formula & space group & system & method & calculated band gap [eV] & lab value \\
\hline
In4TeSe2S & Cm & sheet, 2 layers & rVV10 & 0.9 & - \\
NbN(110) surface & I4$_1$md & 7.1 Å slab & DFT-HSE06 & 0.5 & bulk NbN (Fm-3m): band gap = 0 eV (a metal, no gap) \\
YS & - & (001)-oriented film, thickness ~11 Å, Gd replacing the outermost Y atoms & DFT-HSE06 & 0.0 & - \\
SnSi5 & P3m1 & (11-20) surface, 8.0 Å film, hydrogen-capped & PBE0 & 2.5 & - \\
rock-salt InN(001) surface & Fm$\bar{3}$m & 4.7 Å slab & DFT-r2SCAN & 0.0 & InN (phase not stated): band gap = 0.7 eV (298 K, low doping, approximate) \\
K2Sn2O3 & R-3m & - & r2SCAN+D3(BJ) & 1.1 & - \\
MoW(100) surface & C2/m & 8.9 Å slab & r2SCAN+SOC & 0.0 & - \\
SiSn & Fm$\bar{3}$m & - & DFT-PBEsol & 0.0 & - \\